DFT results

## ordered In0.25Al0.75As (space group Pmm2)
r2SCAN meta-GGA results
V/N: 24 Å³ per atom

## intermetallic Ta5V3Mo4Os4 (space group P-43m)
r2SCAN meta-GGA results
V/N: 15 Å³ per atom

## ZnMg3Se3Te (space group Pm)
SCAN+rVV10 results
V/N: 27 Å³ per atom

## intermetallic Nb2Cu4AlGa (space group P4/mmm)
DFT (PBEsol) results
V/N: 14 Å³ per atom

## rubidium thorium selenide Rb4ThSe4 (space group P-1)
HSE06 hybrid DFT results
V/N: 41 Å³ per atom

## Ti2Nb3N5 (space group C2/m)
r²SCAN+D3(BJ)-ATM results
V/N: 10 Å³ per atom

## silver niobium oxide AgNbO3 (space group Pm-3m)
SevenNet-l3i5 (machine-learned potential) results
V/N: 13 Å³ per atom
observed: AgNbO3 (Pbcm): volume = 12.15 Å³/atom (292 K, diffraction)

## yttrium scandium gallium oxide YSc2GaO (space group Cmcm)
r2SCAN meta-GGA results
V/N: 18 Å³ per atom

## intermetallic Nb2Ni3Al (space group P63/mmc)
MACE-MPA-0 (machine-learned potential) results
V/N: 14 Å³ per atom

## Al2SSe2 (space group Cm)
DFT (PBEsol) results
remark: doubtful: it relaxed to a cell whose proportions differ from the given one's by over 8%
V/N: 24 Å³ per atom

## calcium indium iridium germanide CaIn2Ir4Ge4 (space group I-42m)
r2SCAN meta-GGA results
V/N: 19 Å³ per atom

## ScO2 (space group C2/m)
r2SCAN meta-GGA results
V/N: 11 Å³ per atom